Simulation summary

We ran rev-vdW-DF2 on In2GaAl2N5 (R3m) (+2% uniaxial strain along [1-100]) and found that its calculated smallest direct gap is 0.770 eV. When AgAl₃As₂Te₂ (P-4m2, No. 115) is calculated with DSH, the calculated smallest direct gap is 1.930 eV. When scheelite-type BaWO4 (I41/a) (-3% biaxial strain in the (001) plane) is calculated with SCAN, the calculated smallest direct gap is 5.322 eV. We ran HSE06 on MgZnO2 (P63mc) (at 1.5 GPa) and found that its calculated smallest direct gap is 3.339 eV. Experimentally, MgZnO2 (alloy, P63mc) has a band gap of 4.5 eV (film). We ran MS2 on Rb₂TeF₄Br₂ (I4/mmm, No. 139) and found that its calculated smallest direct gap is 2.482 eV. We ran WC on MgGa2SnN4 (I-42m) and found that its calculated smallest direct gap is 1.239 eV. When RbAgSe (P4/nmm) (on the lattice of RbNaSe) is calculated with TASK, the calculated smallest direct gap is 2.138 eV. When ScGaAlN₃ (I4mm, No. 107) (-0.8% axial strain in the [001] direction) is calculated with rSCAN, the calculated smallest direct gap is 1.229 eV. When InAlTe₃ (P2₁/m, No. 11) (fixed BiAlTe₃ cell) is calculated with SCAN0, the calculated smallest direct gap is 2.005 eV. We ran HSE06 on B2 KH ((001) biaxial strain, ε = -1.2%) and found that its calculated smallest direct gap is 4.687 eV, its energy relative to the unstrained cell is 1.166 meV/atom and its mean in-plane stress, positive in tension is -0.666 GPa. When BiSbOS2 (P4/nmm) (+3% biaxial strain in the (001) plane, other dimensions held) is calculated with HISS+SOC, the calculated smallest direct gap is 0.693 eV. We ran HSE06 on TlSbF₆ (C2/m, No. 12) and found that its calculated smallest direct gap is 5.503 eV. When ZnIn₄Sb₄S (R3m, No. 160) is calculated with HSE06, the calculated smallest direct gap is 0.262 eV. When YSc2Ga2N5 (R-3m) is calculated with LDA, the calculated smallest direct gap is 1.454 eV. When CaMg2Ga2N4 (Cm) (on the lattice of CaMg2Al2N4) is calculated with HSE06, the calculated smallest direct gap is 3.148 eV. When LiRhF₄ (Cmmm, No. 65) is calculated with r²SCAN+D3(BJ), the calculated smallest direct gap is 1.883 eV. We ran r2SCAN on InGa3As4 (I-42m) (at 3 GPa) and found that its calculated smallest direct gap is 0.917 eV. Measurements on In0.25Ga0.75As (alloy, F-43m) find a band gap of 1.18 eV (film, strained on GaAs, optical measurement). We ran M06-SX on B₂NP (I-42d, No. 122) (+2% axial strain in the [100] direction) and found that its calculated smallest direct gap is 3.188 eV. When PbSr₃S₄ (P4/mmm, No. 123) (fixed BaSr₃S₄ cell) is calculated with LDA, the calculated smallest direct gap is 1.333 eV. When BaLa2SnO6 (R3) (+3% uniaxial strain along [0001]) is calculated with HSE06, the calculated smallest direct gap is 4.944 eV. When MgAg₂SiS₄ (I-42m, No. 121) (fixed MgAg₂GeS₄ cell) is calculated with LDA, the calculated smallest direct gap is 1.347 eV. We ran LC-ωPBE on BaSrCdAs2 (Cmc21) (on the lattice of BaSrMgAs2) and found that its calculated smallest direct gap is 5.469 eV. When 4H-ZnS (under 2.5 GPa pressure) is calculated with BLYP+D3, the calculated smallest direct gap is 2.613 eV. In experiments on ZnS (4H, P63mc) at ambient pressure, the band gap is 3.85 eV. We ran HSE06 on Sn₆S₅Te (C2/m, No. 12) (fixed Pb₆S₅Te cell) and found that its calculated smallest direct gap is 0.172 eV. When Zn₇Se₄S₂Te (Cm, No. 8) (sheared by +3.6% between the [001] and [010] axes) is calculated with HSE06, the calculated smallest direct gap is 1.851 eV, the energy relative to the unstrained cell is 3.737 meV/atom and the shear stress is 1.449 GPa. We ran LDA on MgCN₂ (P6₃/mmc, No. 194) (under 1.5 GPa pressure) and found that its calculated smallest direct gap is 3.866 eV. We ran MVS on InAl₅N₆ (P31m, No. 157) and found that its calculated smallest direct gap is 3.991 eV. When ZrSn₃O₈ (Pmmm, No. 47) is calculated with GW (G₀W₀@r²SCAN), the calculated smallest direct gap is 3.466 eV. When CsRbK₂Cd₄As₄ (C2/m, No. 12) (ε = +2.4% along [001], all other strain components zero) is calculated with r²SCAN+D4 (remark: doubtful: the gap is so narrow that the bands may be crossed or inverted), the calculated smallest direct gap is 0.034 eV. When Be₂Mg₂Se₃Te (R3m, No. 160) (ε = +2% along [1-100], all other strain components zero) is calculated with HSE06, the calculated smallest direct gap is 1.965 eV. When Li₂RaPbSe₄ (I-42m, No. 121) (fixed Li₂RaGeSe₄ cell) is calculated with HSE06, the calculated smallest direct gap is 1.635 eV. When ZnGa₂SnN₄ (I-42m, No. 121) is calculated with evGW0@PBEsol, the calculated smallest direct gap is 1.808 eV.